Simulation summary

revPBE+D3(BJ) gives a free-standing 2D crystal of vulcanite (CuTe) (3 ML) a DOS within ~0.2 eV of E_F of 0.363 states/eV per atom. Stillinger-Weber (force field) gives the (100) surface of CdZn4SSe4 (space group Imm2) (8.2 Å film) a surface energy of 0.94 J m⁻². DFT (PBE) gives a slab cut parallel to the (110) plane of InPbTe₂ (slab thickness ca. 13 Å, Miller indices {100} referred to the underlying cubic lattice) a workfunction of 4.27 eV. DFT (PBE) gives the Ti₅C₂N₃ (1 0 0) surface (space group No. 12) (d_slab = 17.5 Å) an average nearest-neighbor distance ⟨d_NN⟩ of 2.067 Å, an extent of the slab's atomic coordinates along the surface normal of 16.36 Å and a closest atom–atom distance of 1.916 Å. PBE+D3(BJ) gives AlGaN₂ (space group No. 115) a calculated minimum direct energy gap of 2.820 eV. DFT-LDA gives akimotoite (MgSiO3) (space group R-3) an orientationally averaged electronic relative permittivity ε_r,∞ of 3.125, a static refractive index n(0) averaged over directions of 1.768 and an extraordinary minus ordinary refractive index of -0.035. In the lab, MgSiO3 (Pbca) shows an electronic permittivity of 2.66 (along c, 60 K, polarised infrared reflectance). In the lab, MgSiO3 (amorphous) shows a refractive index of 1.5802 (at 589 nm, glass). In the lab, MgSiO3 (enstatite, Pbca) shows a size of the birefringence of 0.01 (at 589 nm). PET-OMAD-S+D3(BJ) (machine-learned potential) predicts that Cd2Zn2SeTe3 (space group Pmm2) has a formation energy per atom of -0.33 eV/atom. PBE0@PBE gives a sheet of SnGeSe2 an E_vac − E_CBM of 3.49 eV. PBE+D3(BJ) predicts that a sheet of rhombohedral Bi2Se3 (space group R-3m) (3 layers) has an E_vac − E_CBM of 5.10 eV. r2SCAN meta-GGA predicts that InAlNSb (space group R3m) has a lattice parameter a of 3.915 Å and a lattice parameter c of 19.57 Å. MACE-MPA-0 (machine-learned potential) gives a neutral native Pb interstitial in Ag₅SnPbO₆ (space group No. 149) (26-atom cell, chemical potentials of the pure elements) an E_f of 1.26 eV. HSE06 hybrid DFT predicts that the MgZnSe₂ (101̄0) surface (space group No. 186) (d_slab = 10.8 Å) has an ionisation energy of 6.37 eV.